We ran PET-OMAD-S (machine-learned potential) on tetragonal NaBiHf$_2$O$_6$ [P4/mmm, No. 123] (at 10 GPa) and found that its average volume per atom is 12.7 Å^3/atom.
When BaCo2P2 [I4/mmm] is calculated with PET-OMat-S (machine-learned potential), the average volume per atom is 18.0 Å^3/atom.
Experimentally, Li2CaSiO4 (I-42m) at ambient pressure has a volume of 10.33 Å³/atom (diffraction). We ran rigid-ion Morse (force field) on Li2CaSiO4 [I-42m] (at 5 GPa) and found that its average volume per atom is 10.0 Å^3/atom.
We ran PET-OMAD-S (machine-learned potential) on orthorhombic Zn$_3$Ge$_3$P$_4$F$_4$ [Imm2, No. 44] and found that its average volume per atom is 17.4 Å^3/atom.
When trigonal Ga$_3$Al$_3$P$_5$As [P3m1, No. 156] is calculated with PBEsol, the average volume per atom is 20.7 Å^3/atom.
We ran LAK on La2Lu2Si3 [P-6m2] (at 1.5 GPa) and found that its average volume per atom is 30.6 Å^3/atom.
We ran PBEsol on tetragonal TeSe$_3$ [P4/mmm, No. 123] and found that its average volume per atom is 24.1 Å^3/atom.
When chalcopyrite zinc silicon arsenide is calculated with PET-OMat-S (machine-learned potential), the average volume per atom is 22.2 Å^3/atom.